Q: What does PBEsol give for Y2In3GaN6 (Pmm2) (under 4 GPa pressure)?
A: The atomic volume is 12.5 Å3/atom.

Q: What does HSE06@PBE give for Cd4Se3Te (Cm)?
A: The calculated band gap Eg is 1.05 eV.

Q: What does PBE give for ScPb2NbO6 (Amm2) (+2% biaxial strain in the (100) plane)?
A: The atomic volume is 14.8 Å3/atom.

Q: What does PBEsol give for IrCo2Al (Immm)?
A: The calculated band gap Eg is 0.00 eV.

Q: What does r2SCAN give for CdHgSe2 (P-4m2) (biaxial ε∥ = +1%, (001) plane)?
A: The strain energy is 0.609 meV atom⁻¹ and the average of the two in-plane principal stresses (tension taken as positive) is 0.385 GPa.

Task: estimate the PBEsol result for VWN2 (R-3m) (remark: doubtful).
Answer: near-Fermi-level density of states (DOS, window half-width ≈ 0.2 eV) 0.740 states/eV per atom and Fermi-surface average of vF 4.676 10⁵ m/s

Task: estimate the r²SCAN+rVV10 result for lithia (Pn-3m).
Answer: atomic volume 11.8 Å3/atom
In experiments on Li2O (Fm-3m), the volume is 8.23 Å³/atom (diffraction).

Q: What does PET-OMat-S (machine-learned potential) give for Sm2AuAgSb4 (P-4m2) (remark: not the ground state; without LO-TO splitting)?
A: The highest optical phonon frequency at Γ is 146 cm⁻¹.

Q: What does GFN1-xTB (tight binding) give for GeSi7 (Amm2)?
A: The calculated band gap Eg is 0.25 eV.

Q: What does PET-OMAD-S (machine-learned potential) give for SnSiGe2 (Fmm2) (biaxial ε∥ = +2%, (001) plane)?
A: The atomic volume is 26.8 Å3/atom.

Q: What does PBEsol give for an ultrathin sheet of Sn2S3Se?
A: The average nearest-neighbor distance ⟨dNN⟩ is 2.592 Å, the distance between the outermost atomic planes is 3.095 Å, the unit-cell edge length a is 3.685 Å, the lattice parameter b is 6.376 Å and the average nearest-neighbor distance at the 6-coordinate Sn site is 2.605 Å.

Q: What does PET-OMAD-S (machine-learned potential) give for L1₁-ordered PtCu (biaxial ε∥ = -1%, (0001) plane)?
A: The strain energy is 3.418 meV atom⁻¹ and the average of the two in-plane principal stresses (tension taken as positive) is -4.202 GPa.

Task: estimate the PBE result for B2NP (R3m).
Answer: directionally averaged hole effective mass (harmonic mean) 0.300 mₑ, Hill-averaged shear modulus GH 182.9 GPa, E_Hill 426.6 GPa, elastic stiffness c11 424.9 GPa and elastic stiffness c12 99.24 GPa

Q: What does PBE give for an ultrathin sheet of AsSbSeTe2 (+3% in-plane biaxial strain)?
A: The calculated minimum direct band gap is 0.843 eV.

Q: What does LDA give for vanadium monoboride (Fm-3m)?
A: The enthalpy of formation is -0.47 eV per atom.
In the lab, VB (Cmcm) shows a formation enthalpy of -138.49 kJ/mol (298 K).

Q: What does vdW-DF-C09 give for Ge2SbGaTe5 (P3m1) (biaxial ε∥ = +2%, (0001) plane) (remark: doubtful)?
A: The near-Fermi-level density of states (DOS, window half-width ≈ 0.2 eV) is 0.212 states/eV per atom.